[SevenNet-l3i5 (machine-learned potential)] antiperovskite Sr3SnO (Pm-3m): shear modulus (Hill average) = 19.40 GPa, Young's modulus (Hill average) = 49.29 GPa, elastic constant C11 = 61.36 GPa, elastic constant C12 = 22.91 GPa, elastic constant C44 = 19.52 GPa
[DFT-PBE] LiGaS2 (P-3m1): calculated smallest direct gap = 2.033 eV [experiment: LiGaS2 (Pna21): optical gap = 4.02 eV (at 80 K, from a Tauc plot of absorption, on a single crystal)]
[PET-OMAD-S (machine-learned potential)] MgCd2ZnTe4 (Cm), -1% biaxial strain in the (001) plane: volume = 32 Å³ per atom
[rev-vdW-DF2] Ge2Sn (I4/mmm, #139): density of states within about 0.2 eV of the Fermi level = 0.538 states/eV per atom
[PBE+U] Sr2Mg2NiF10 (C2/m, #12): net magnetic moment = 0.1 μB per atom
[DFT (r2SCAN)] Zr5CN4 (R-3m, #166) (remark: doubtful: it includes the strain energy of another functional's geometry): formation energy = -1.8 eV per atom
[DFT-PBEsol] Mg3SSeTe (P3m1, #156): hole mass (harmonic mean over directions) = 0.450 m_e, shear modulus (Hill average) = 14.42 GPa, Young's modulus (Hill average) = 39.10 GPa, elastic constant C11 = 69.35 GPa, elastic constant C12 = 34.67 GPa
[PBE+D3(BJ)] β-Ge3N4 (P63/m) (remark: doubtful: it includes the strain energy of another functional's geometry): formation energy = -0.1 eV per atom [experiment: Ge3N4 (phase not stated): formation enthalpy = -67 kJ/mol (298 K)]
[PET-OMat-S (machine-learned potential)] MgFe2B2 (I4/mmm) (remark: not the ground state; without LO-TO splitting): highest zone-center phonon frequency = 586 cm⁻¹
[DFT-PBEsol] Al2NP (R3m, #160): shear modulus (Hill average) = 44.96 GPa, Young's modulus (Hill average) = 118.8 GPa, elastic constant C11 = 163.0 GPa, elastic constant C12 = 71.87 GPa, elastic constant C13 = 73.70 GPa, elastic constant C33 = 253.9 GPa
[HSE06@PBE] ordered Al1.5Ga0.5O3 (Cm, #8): calculated band gap = 5.4 eV [experiment: Al1.5Ga0.5O3 (alloy, R-3c): band gap = 7.88 eV (film, XPS energy-loss onset)]
[PET-OMat-S (machine-learned potential)] Ta2NbN3 (P-62m, #189): volume = 12 Å³ per atom
[r2SCAN+D3(BJ)] tellurium diiodide (P42/mnm, #136): hole mass (harmonic mean over directions) = 0.852 m_e
[DFT-PBE] Ti3VSi4 (Pmmm, #47), (010)-plane biaxial strain: +3%: lattice constant a = 3.640 Å, lattice constant b = 4.067 Å, lattice constant c = 7.786 Å, density = 4.422 g/cm³, mean distance to the nearest neighbour = 2.653 Å, shortest distance from V to its first shell of neighbours = 2.639 Å
[SevenNet-l3i5 (machine-learned potential)] TiAlO3 (R3c): elastic constant C44 = 76.45 GPa
[PET-OMAD-S (machine-learned potential)] LiMg (P4/mmm, #123), cell parameters taken from LiBi: elastic constant C11 = 32.18 GPa, elastic constant C12 = 3.49 GPa, elastic constant C13 = 13.48 GPa, elastic constant C33 = 8.62 GPa, elastic constant C44 = 22.42 GPa